crystal	space group	system	functional	remark	result	lab value
rubidium copper vanadium sulfide RbCu2VS4	Ama2, #40	-	revPBE	-	calculated direct gap E_g^dir 1.20 eV	band gap 1.45 eV (optical measurement)
CuAu-I-type MnPt	-	-	r2SCAN+rVV10	-	lattice constant a 2.820 Å; cell parameter along the c axis 3.647 Å	a = 2.827 Å (β1, primitive tetragonal, 50 at.% Pt, c/a = 1.298, X-ray diffraction)
cubic BaZrO3	Pm-3m, #221	-	DFT (PBEsol)	without LO-TO splitting	highest-frequency Γ mode without LO–TO splitting 502 cm⁻¹	highest zone-centre phonon 516 cm⁻¹ (cubic perovskite, single crystal, infrared reflectivity with Kramers-Kronig analysis)
lanthanum nickel boride LaNi12B6	Cmc21, #36	-	MS2	-	site-resolved spin magnetic moment of Ni 0.00 μB	-
brownmillerite Ca2Fe2O5	-	-	revPBE+D3	-	site-resolved spin magnetic moment of Fe 3.49 μB	ordered moment 4.5 μB (for Fe, 4.2 K)
Eu3Sb4S9	Pnma	-	HSE06+D3	-	site-resolved spin magnetic moment of Eu 6.89 μB	-
SmAlO3	Pnma	-	PBE+D3	-	formation energy per atom -3.36 eV/atom	formation enthalpy -1790 kJ/mol (perovskite, 298 K)
NaCl-type AgF	-	-	HSE06 hybrid DFT	-	average volume per atom 15.6 Å3/atom	volume 14.89 Å³/atom (diffraction)
rock-salt CaO	Fm-3m	-	DFT (PBE)	-	maximum phonon frequency at Γ with the non-analytical term correction 537 cm⁻¹; ω_LO(Γ) 537 cm⁻¹	zone-centre LO phonon 585 cm⁻¹
zincblende HgSe	-	-	rev-vdW-DF2	-	longitudinal wave velocity v_l 2.83 km/s; transverse sound speed c_T 1.24 km/s; Debye characteristic temperature 132 K	Debye temperature 151 K
C15 ZrZn2	-	-	HSE06 hybrid DFT	-	lattice constant a 7.407 Å	a = 7.397 Å (diffraction)
Rb2TeI6	Fm-3m	-	optB86b-vdW	-	average volume per atom 43.0 Å3/atom	-
ScAlO3 perovskite	-	-	DFT (PBEsol)	-	aggregate shear modulus 123 GPa; Young's modulus (isotropic average) 312 GPa; Poisson coefficient ν in the isotropic approximation 0.263; second-order elastic constant C11 444 GPa; second-order elastic constant C12 154 GPa; second-order elastic constant C13 139 GPa	shear modulus 140 GPa (perovskite, isotropic aggregate value)
monoclinic BiMnO3	C2/c, #15	-	HSE06+D3	-	magnetization M 0.80 μ_B/atom	saturation moment per atom 0.784 μB (monoclinic distorted perovskite, magnetization)
cerium nickel carbide CeNiC2	Amm2, #38	-	r2SCAN+D4	-	second-order elastic constant C33 256 GPa; second-order elastic constant C44 119 GPa; second-order elastic constant C66 76.1 GPa	-
cesium cadmium indium telluride CsCdInTe3	C2/c, #15	-	DFT-LDA	it relaxed far from the starting structure	lattice constant a 12.392 Å; unit-cell edge length b 12.392 Å; cell parameter along the c axis 23.734 Å; unit cell parameter beta 96.14 degrees	-
Cr-Ir compound Cr3Ir	Pm-3n, #223	-	r2SCAN+D3	-	longitudinal wave velocity v_l 5.49 km/s; transverse sound speed c_T 3.18 km/s; Debye characteristic temperature 446 K	Debye temperature 449 K (A15)
zinc-blende BP	F-43m	-	LAK	-	second-order elastic constant C33 369 GPa; second-order elastic constant C44 204 GPa; second-order elastic constant C66 204 GPa	C44 160 GPa (293 K)
C40 TaSi2	P6422	-	revPBE+D3	-	magnetization M 0.00 μ_B/atom	-
LuNi2B2C	I4/mmm, #139	-	DFT-LDA	-	bulk modulus 223 GPa	-
monoclinic ZnWO4	-	-	BLYP	-	clamped-ion dielectric permittivity ε(∞) 5.11	-
rocksalt YbTe	-	-	r2SCAN+rVV10	-	average volume per atom 30.2 Å3/atom	volume 32.25 Å³/atom (diffraction)
tetragonal SrC2	I4/mmm	-	DFT-LDA	-	average volume per atom 17.8 Å3/atom	volume 19.09 Å³/atom (diffraction)
Nb	Im-3m	-	LAK	-	aggregate shear modulus 23.9 GPa; Young's modulus (isotropic average) 68.4 GPa; Poisson coefficient ν in the isotropic approximation 0.429; second-order elastic constant C11 226 GPa; second-order elastic constant C12 128 GPa; second-order elastic constant C13 128 GPa	shear modulus 37.5 GPa (bcc, polycrystal, 298 K), Young's modulus 104 GPa (298 K, dynamic impact), Poisson's ratio 0.397 (293 K, isotropic aggregate), C11 253 GPa (bcc), C12 132 GPa (bcc)
CaSiN2	Pbca	on the r2SCAN structure	LC-ωPBE	-	calculated E_g 10.09 eV	optical gap 4.16 eV (orthorhombic, approximate value, diffuse reflection spectrum)
cubic Laves phase LaAl2	Fd-3m, #227	-	DFT (PBEsol)	-	formation energy per atom -0.50 eV/atom	formation enthalpy -36.1 kcal/mol (298 K)
cesium erbium zinc selenide CsErZnSe3	Cmcm, #63	-	vdW-DF-cx	-	formation energy per atom -1.44 eV/atom	-
YNi2B2C	I4/mmm	on the r2SCAN structure	RPA	-	bulk modulus 183 GPa	bulk modulus 201.6 GPa (single crystal, 77 K, from ultrasonic single-crystal elastic constants)
rocksalt UN	-	-	PBE+D3	-	site-resolved spin magnetic moment of U 0.97 μB	ordered moment 0.75 μB (rocksalt, for U, neutron diffraction)
ZnAl2O4 spinel	Fd-3m, #227	-	HSE06 hybrid DFT	-	bulk modulus 211 GPa	bulk modulus 201.7 GPa
LuCo3B2	P6/mmm	-	revPBE	-	average volume per atom 10.8 Å3/atom	volume 10.77 Å³/atom (diffraction)
BaHo2ZnO5	Pnma	-	HSE06+D3	4f levels left out	calculated E_g 4.73 eV	-